Simulation summary

ilmenite-type ZnSnO$_{3}$ / DFT (LDA) / calculated electronic band gap: 1.2 eV [experimental value: band gap 3.7 eV (powder, optical absorption)]
ZnAl$_{2}$(10$\bar{1}$0) (P$\bar{3}$m1), thickness t = 9.7 Å / r2SCAN+D4 / calculated electronic band gap: 0.0 eV
SnBi$_{2}$Se$_{3}$ (Immm) / DFT-PBE / calculated electronic band gap: 0.0 eV
Ni$_{3}$Sn$_{2}$Sb$_{2}$(001) (C2/m), thickness t = 15.3 Å / DFT-PBEsol / calculated electronic band gap: 0.0 eV
In$_{2}$AlN$_{3}$(100) (Cmc2$_{1}$), thickness t = 15.4 Å / HSE06@PBE / calculated electronic band gap: 1.7 eV
OsRuB$_{4}$(110) (Pmm2), thickness t = 12.2 Å / vdW-DF / calculated electronic band gap: 0.0 eV
Ge2STe (Cm) / AM05 / calculated electronic band gap: 0.6 eV
Cd$_{3}$SeTe$_{2}$ (P3m1) / GLLB-SC / calculated electronic band gap: 1.1 eV
Y$_{2}$Lu$_{2}$SO$_{5}$ (C2) / DFT-PBE / calculated electronic band gap: 3.5 eV
NaCl-type TbN(001), thickness t = 4.9 Å / DFT-PBE / calculated electronic band gap: 0.0 eV
MgZn$_{2}$O$_{3}$ (Imm2) / HSE06@PBE / calculated electronic band gap: 3.1 eV [experimental value: MgZn2O3 (alloy, P63mc): band gap 3.99 eV (film, optical transmission)]
BiSc$_{2}$SbSe$_{2}$Te$_{4}$, nanosheet / DFT-PBE / calculated electronic band gap: 0.7 eV